{"formula": "Sc2FeAl4Ge2", "sg": "I4/mmm", "xc": "PET-OMat-S (machine-learned potential)", "C44 [GPa]": 51.06, "ν_H": 0.235, "polycrystalline P-wave velocity [km/s]": 6.305, "speed of sound (shear waves, polycrystal) [km/s]": 3.708, "Debye temperature from elastic constants [K]": 473.6}
{"formula": "Gd3InO6", "sg": "Cmc2_1", "case": "tin substituting for indium, 1 of 4 replaced", "xc": "BEEF-vdW", "remark": "doubtful", "net μ_spin per cell [μB]": 83.07}
{"formula": "KNa2SbCl6", "sg": "R3", "case": "lead substituting for sodium (site 1 of 2), 1 of 8 replaced", "xc": "MACE-MPA-0 (machine-learned potential)", "energy of substitution [eV]": 1.73}
{"formula": "GaAl3P3Sb", "sg": "R3m", "xc": "GFN1-xTB (tight binding)", "VRH shear modulus G [GPa]": 29.96, "Young's modulus (Voigt–Reuss–Hill average) [GPa]": 78.80, "C11 [GPa]": 117.1, "C12 [GPa]": 52.09, "C13 [GPa]": 44.78, "C33 [GPa]": 122.2}
{"formula": "Sc4Sb3S", "sg": "Cmmm", "xc": "HSE", "bulk elastic modulus [GPa]": 77}
{"formula": "V7Rh", "sg": "I4/mmm", "case": "Zr substituting for V (next to 1 Rh and 13 V), 1 in 28", "xc": "HSE", "remark": "doubtful: it includes the strain energy of another functional's geometry", "energy of substitution [eV]": 1.83}
{"formula": "Ga2AlAs3(10-10) surface", "sg": "P31m", "case": "d_slab = 12.0 Å", "xc": "HSE", "average distance from each atom to its closest neighbor [Å]": 2.436, "film thickness t from the outermost nuclear positions [Å]": 10.44, "minimum distance between any two atoms [Å]": 2.404}
{"formula": "BaCuBiAs", "sg": "P4/nmm", "xc": "vdW-DF2", "density of electronic states g(E) within roughly 0.2 eV on either side of the Fermi level [states/eV per atom]": 0.561}
{"formula": "AgCu2SbSe4", "sg": "I-42m", "case": "tin substituting for antimony, 1 of 4 replaced", "xc": "GGA-PBEsol", "density of electronic states g(E) within roughly 0.4 eV on either side of the Fermi level [states/eV per atom]": 0.353}
{"formula": "FeNiSb6", "sg": "C2/m", "case": "neutral antimony-site vacancy (site 4 of 4), 32-site supercell, all Δμ = 0 relative to the elemental phases", "xc": "vdW-DF2", "remark": "doubtful: it includes the strain energy of another functional's geometry", "formation energy E_f [eV]": 1.04}
{"formula": "Nb3AsSe3", "sg": "P6_3/m", "case": "lead substituting for arsenic, 1 of 4 replaced", "xc": "r²SCAN", "density of electronic states g(E) within roughly 0.4 eV on either side of the Fermi level [states/eV per atom]": 0.450}
{"formula": "WRuO4", "sg": "Cmmm", "case": "neutral ruthenium on the tungsten site, supercell size: 24 atoms", "xc": "r²SCAN", "avg. 1NN radial relaxation around the defect (+ outward, − inward) [Å]": 0.055, "greatest distance moved by any host atom [Å]": 0.126}
{"formula": "orthorhombic LaYO3", "sg": "Pnma", "case": "Ta substituting for Y, 1 in 8", "xc": "r2SCAN+rVV10", "energy of substitution [eV]": 4.36}
{"formula": "ilmenite-type ZnSnO3", "case": "iron substituting for tin, 1 of 8 replaced", "xc": "mBEEF", "remark": "doubtful: the run may have ended in a false, metastable or unconverged electronic or spin state", "net μ_spin per cell [μB]": 2, "largest atomic spin magnetic moment [μB]": 1.779}
{"formula": "SiBiTe3", "case": "neutral tellurium on the bismuth site in a sheet, supercell size: 30 atoms", "xc": "r²SCAN", "calculated widest band gap in the vicinity of the Fermi level [eV]": 1.146, "calculated energy gap between occupied and unoccupied states [eV]": 0.000}
{"formula": "Nb3Ru4Cu", "sg": "I4/mmm", "case": "neutral niobium-site vacancy (8-fold site), supercell size: 32 atoms", "xc": "GGA-PBEsol", "density of electronic states g(E) within roughly 0.4 eV on either side of the Fermi level [states/eV per atom]": 0.583}
{"formula": "ScGeSe3", "sg": "Cmc21", "xc": "rVV10", "softest optical mode frequency at q = 0 (negative if unstable) [cm-1]": 28.97}
{"formula": "CoCu", "sg": "P4/nmm", "xc": "MACE-MPA-0 (machine-learned potential)", "softest optical mode frequency at q = 0 (negative if unstable) [cm-1]": 123.6}
{"formula": "Ag9In2Ga", "sg": "P4/mmm", "case": "neutral silver-site vacancy (site 4 of 4), supercell size: 24 atoms", "xc": "r²SCAN", "remark": "doubtful", "density of electronic states g(E) within roughly 0.4 eV on either side of the Fermi level [states/eV per atom]": 0.332}
{"formula": "MgHfZrZn(110) surface", "sg": "P4mm", "case": "d_slab = 4.4 Å", "xc": "HSE", "workfunction [eV]": 3.59}
{"formula": "L10 NiPt", "sg": "P4/mmm", "lab value": "Ni0.5Pt0.5 (alloy, Fm-3m): ordered moment = 0.28 μB (for Ni, magnetic diffuse neutron scattering)", "xc": "r²SCAN", "density of electronic states g(E) within roughly 0.4 eV on either side of the Fermi level [states/eV per atom]": 1.037, "spin polarisation of the electronic states near the Fermi level [%]": -59.35, "largest atomic spin magnetic moment [μB]": 0.952}
{"formula": "WZn6", "sg": "Fm-3m", "xc": "GGA-PBEsol", "remark": "doubtful", "density of electronic states g(E) within roughly 0.4 eV on either side of the Fermi level [states/eV per atom]": 0.553}
{"formula": "Cu2SiSe4(101) surface", "sg": "I-42m", "case": "d_slab = 4.7 Å", "xc": "r²SCAN", "surface energy [J m⁻²]": 0.31}
{"formula": "Sc4Ga2O(100) surface", "sg": "I4/mmm", "case": "d_slab = 4.2 Å", "xc": "DFT-LDA", "density of electronic states g(E) within roughly 0.2 eV on either side of the Fermi level [states/eV per atom]": 0.812}
{"formula": "LaRuSbO6", "sg": "P312", "case": "(11-20) surface, 7.9 Å film", "xc": "r²SCAN", "electron affinity (EA) [eV]": 4.95}
{"formula": "Au3Ag(11-20) surface", "sg": "P-6m2", "case": "d_slab = 8.6 Å", "xc": "DFT-LDA", "workfunction [eV]": 5.07}
{"formula": "SrTl2SnCl6", "sg": "R3", "case": "selenium substituting for chlorine (site 2 of 2), 1 of 18 replaced", "xc": "HSE", "energy of substitution [eV]": 2.43}
{"formula": "Hf2Ti2SnS10", "case": "chlorine substituting for sulfur (next to 1 Sn and 2 Ti) in a sheet, 1 of 30 replaced", "xc": "HSE", "workfunction [eV]": 5.42}
{"formula": "CrCo5", "sg": "Cm", "xc": "MEAM (force field)", "remark": "without LO-TO splitting", "highest phonon wavenumber at q = 0 (without LO–TO splitting) [cm-1]": 260}
{"formula": "ZrCoSi", "sg": "Pnma", "case": "germanium substituting for silicon, 25% Ge substitution", "xc": "MVS", "density of electronic states g(E) within roughly 0.4 eV on either side of the Fermi level [states/eV per atom]": 0.689}
{"formula": "Ba2OsInO6", "sg": "Fm-3m", "case": "lanthanum substituting for barium, 1 of 8 replaced", "xc": "optB86b-vdW", "remark": "not the ground state; doubtful: it includes the strain energy of another functional's geometry", "energy of substitution [eV]": -1.02}
{"formula": "Pd4Cu3Ga2(10-10) surface", "sg": "P-3m1", "case": "d_slab = 3.6 Å", "xc": "GGA-PBEsol", "remark": "doubtful", "workfunction [eV]": 4.66}